Simulation summary

DFT-PBE gives BiKO3 (R-3) (remark: doubtful) a hole mass (harmonic mean over directions) of 4.610 m_e.
DFT-PBE gives Ba2SrTi3O9 (P3m1) an electron effective mass of 1.21 electron masses.
WC predicts that the γ-CuTi(100) surface (film 4.6 angstroms in thickness) (remark: doubtful: it includes the strain energy of another functional's geometry) has a surface energy of 2.27 J/m².
DFT-r2SCAN predicts that an Al_Ge center (site 5 of 15) in ordered Sn0.0625Ge0.9375 (P3m1) (1-in-45 replacement) has a substitution energy of 0.12 eV.
DFT-PBE predicts that a (0001) thin film of SnFe3 (roughly 8 Å in thickness, outermost Sn sites occupied by Ga) has a density of states within about 0.2 eV of the Fermi level of 0.849 states/eV per atom, a spin polarisation near the Fermi level of -40.44 % and a largest spin moment on one atom of 2.682 μB.
SevenNet-l3i5 (machine-learned potential) gives a P_Ge center (site 4 of 6) in Ge6Si (C2/m) (1-in-36 replacement) a substitution energy of 0.06 eV.
DFT (LDA) predicts that orthorhombic NiSi (Pnma) has a formation energy of -0.55 eV per atom. As measured, it has a formation enthalpy of -86.3 kJ/mol, or -0.447 eV/atom.
WC predicts that the Pd(111) surface (film 17.9 angstroms in thickness) (remark: doubtful: it includes the strain energy of another functional's geometry) has a surface energy of 1.62 J/m². In experiments on Pd (fcc, Fm-3m), the mean surface energy is 2.1 J/m².
rev-vdW-DF2 predicts that GeSb2Te4 (R-3m) has a density of states within about 0.4 eV of the Fermi level of 0.472 states/eV per atom.
DFT-PBEsol predicts that ordered Sn0.5Ge0.5Te (C2/m) has a shortest distance between two atoms of 2.958 Å.
PBE+D3(BJ) gives rhombohedral Sb2Te3 a calculated band gap of 0.00 eV. Experimentally, Sb2Te3 (R-3m) has a band gap of 0.26 eV (rhombohedral tetradymite-type, 4.2 K, tunnelling spectroscopy).
DFT-PBE gives Ge3SSeTe (Cm) a bulk modulus of 32 GPa.
rev-vdW-DF2 gives a neutral V_Te center in ordered WS0.5SeTe0.5 (P3m1) (24-atom cell, μi = μi(pure element)) a formation energy of 1.75 eV.
DFT-PBE predicts that the ordered Cd0.5Zn0.5Te(11-20) surface (P3m1) (film 4.5 angstroms in thickness) has an ionization energy of 5.61 eV.
rev-vdW-DF2 gives an ultrathin sheet of germanane (GeH) (P-3m1) (3L) an ionization energy of 5.07 eV.
DFT-HSE06 gives Hf2GeN2O3 (Cmc21) (remark: doubtful: it includes the strain energy of another functional's geometry) an energy of mixing from Hf3N2O3 and Ge3N2O3 in the Cmcm structure of 80.81 meV/atom.
PET-OMat-S (machine-learned potential) predicts that MoTi3N2 (Imm2) has a formation energy of -1.10 eV per atom.
WC gives the ordered Cd0.6Hg0.4Se0.2Te0.8(100) surface (I-4m2) (film 4.6 angstroms in thickness) (remark: doubtful: it includes the strain energy of another functional's geometry) a surface energy of 0.27 J/m².
DFT-PBEsol gives the (100) surface of Cu2Sb (P4/nmm) (4.0 Å film) (remark: doubtful: it includes the strain energy of another functional's geometry) a surface energy of 0.87 J/m².
PBE+D3(BJ) predicts that an ultrathin sheet of ordered PtSSe0.5Te0.5 (P3m1) (2L) has a cleavage energy of 0.78 J/m².
DFT-PBEsol predicts that a (11-20) thin film of TaVC2 (film thickness ~9 Å, {110}-oriented with respect to the parent cubic axes, W in place of the outermost V) has a work function of 4.58 eV.
optB88-vdW gives SiGe3C2O4 (C2) (remark: doubtful: it includes the strain energy of another functional's geometry) a formation energy of -0.89 eV per atom.
MACE-MPA-0 (machine-learned potential) predicts that the orthorhombic WP(100) surface (film 11.4 angstroms in thickness) has a surface energy of 2.32 J/m².
DFT-PBEsol gives CaC2-type BaO2 a lattice constant a of 3.773 Å and a lattice constant c of 6.752 Å. As measured, BaO2 (I4/mmm) has a = 3.79 Å (C11).